Calculated properties

DFT-LDA run on Hg1 Pb1 S2 [R-3m, rhombohedral], at p = 4 GPa finished: volume = 21.1 A^3/atom
GGA-PBEsol run on Ca1 Mg2 [I4/mmm, tetragonal] finished: volume = 27.5 A^3/atom; vs experimental value: Ca1 Mg2 (P63/mmc): volume 28.74 Å³/atom (293 K, diffraction)
SevenNet-0 (machine-learned potential) run on Ca2 N2 W1 [C2/m, monoclinic], -1.5% biaxial strain parallel to (100) finished: volume = 16.5 A^3/atom
GGA-PBEsol run on calcium dihydride [Fm-3m, cubic] finished: volume = 12.9 A^3/atom; vs experimental value: CaH2 (Pnma): volume 11.98 Å³/atom (diffraction)
optB88-vdW run on As1 Br1 Na1 Y1 [P4/mmm, tetragonal], -3% biaxial strain parallel to (001) finished: volume = 24.0 A^3/atom
DFT-LDA run on Al5 Ta1 [R-3c, rhombohedral], +2.25% [0001] uniaxial strain finished: volume = 15.9 A^3/atom
GGA-PBEsol run on MgSnAs2 [R3m], -1.5% uniaxial strain along [0001] finished: volume = 27.3 A^3/atom
GGA-PBE run on As2 O9 Pb1 Ta2 [I4/mmm, tetragonal] finished: volume = 13.0 A^3/atom
PET-OMat-S (machine-learned potential) run on Al2 As2 In1 Sb1 [P3m1, trigonal] finished: volume = 27.6 A^3/atom
PET-OMat-S (machine-learned potential) run on Pb5 Se3 Te2 [C2/m, monoclinic], -2.4% biaxial strain parallel to (0001) finished: volume = 31.4 A^3/atom
GGA-PBEsol run on Cd7 Hg1 S6 Te2 [P3m1, trigonal], +1% biaxial strain parallel to (0001) finished: volume = 27.4 A^3/atom
LDA+U run on Hg1 Te2 Zn1 [R3m, rhombohedral] finished: volume = 30.2 A^3/atom